DFT results

Formula	Space group	Case	Method	Density of states within about 0.4 eV of the Fermi energy [states/eV per atom]	Spin polarization around the Fermi energy [%]	Maximum spin magnetic moment on a single atom [μ_B]	observed
TaCo2Al	Fm-3m	-	r²SCAN+rVV10	0.218	97.48	1.163	ordered moment 0.75 μB (for Co)
Co2Ta	Fd-3m, no. 227	tantalum-site tungsten (W_Ta), 1 of 8 replaced	LDA	1.452	-5.04	0.191	-